MnS2 (R-3m, no. 166) was studied in r²SCAN (remark: doubtful: so small a gap may close between the k-points), where its calculated energy gap equals 0.0 eV. Experimentally, MnS2 (Pa-3) has a band gap of 2.0 eV (approximate value quoted from Zhou et al.).
Within GGA-PBE, B3N2P (Imm2, no. 44) is found to have an electron band mass of 0.33 mₑ.
InGa2N2Sb (Imm2, no. 44) was studied in PET-OMat-S (machine-learned potential), where its compression modulus equals 78 GPa.
Sn3Si4C5Ge2 (Cm, no. 8) was studied in GGA-PBE, where its calculated energy gap equals 0.0 eV.